DFT results

crystal  symmetry  system  method  remark  result  experimental value
In2ScAlO6  P-6m2  -  MACE-MPA-0 (machine-learned potential)  -  stiffness matrix element C44 81.12 GPa; νH 0.311; longitudinal wave speed cL in a polycrystal 6.835 km/s; polycrystalline transverse sound velocity 3.578 km/s; θD from elastic constants 516.6 K  -
ordered Hf0.5Zr0.5O2  P-4m2  ε_[001] = -1.6%, uniaxial  SevenNet-l3i5 (machine-learned potential)  -  strain energy per atom 2.261 meV atom⁻¹; longitudinal stress in uniaxial tension (+) or compression (−) -3.993 GPa  -
GaAl4P4As  R3m  -  DFT-r2SCAN  -  unit cell dimension a 3.898 Å; lattice parameter c 47.75 Å; mass density 2.984 g/cc; avg. NN distance rNN 2.376 Å  -
Hg2Ga2Se3Te  P3m1  -  MACE-MPA-0 (machine-learned potential)  doubtful: it includes the strain energy of another functional's geometry  heat of formation -0.2 eV/atom  -
AuNiSe2  Amm2  under 1.5 GPa  SevenNet-0 (machine-learned potential)  -  average volume per atom 22 Å³ per atom  -
MoS2 (molybdenum disulphide)  -  isolated sheet, +2% uniaxial strain along the shortest lattice vector, other dimensions fixed  DFT-PBE  -  calculated Eg (direct) 1.575 eV  -
SnGeBi2Te5  Cm  under uniaxial strain of +3.6% in the [100] direction, other dimensions fixed  DFT-PBEsol  -  strain energy per atom 7.557 meV atom⁻¹; longitudinal stress in uniaxial tension (+) or compression (−) 2.001 GPa  -
Cd4SSeTe2  -  isolated sheet  DFT-HSE06  doubtful: this k-mesh is coarse for a metal  electron work function 5.1 eV  -
CoNiCuSn  P21/m  ε_[001] = -1.5%, uniaxial  DFT-PBE  -  first-shell Ni bond distance (max.) 2.972 Å; mean transverse normal strain 0.524 %  -
Zr2N2ClBr  Pmm2  -  HSE06@PBE  -  calculated E_gap 3.1 eV  -
GaB3N2As2  R3m  -  vdW-DF-C09  doubtful: it includes the strain energy of another functional's geometry  heat of formation -0.3 eV/atom  -
rutile MoO2  P42/mnm  at 5 GPa, started as Pnnm  DFT-PBE  -  net spin moment 0.7 μB per atom  -
Cr3Ir  Pm-3n  -  DFT-r2SCAN  -  average volume per atom 12 Å³ per atom  volume = 12.85 Å³/atom (diffraction)
CsGeI2Br  P4/mmm  -  DFT-PBEsol  -  lowest optical phonon frequency at Γ (imaginary shown as negative) -114.0 cm⁻¹  -
Ag3NbS2Te2  Cmm2  -  PET-OMat-S (machine-learned potential)  -  average volume per atom 28 Å³ per atom  -
YAl7N8  P4/mmm  under 1.5 GPa  DFT-PBEsol  -  unit cell dimension a 3.008 Å; lattice parameter c 16.40 Å; mass density 4.362 g/cc; avg. NN distance rNN 1.979 Å; shortest Al–neighbor distance in the first coordination shell 1.951 Å; first-shell Al bond distance (max.) 2.315 Å  -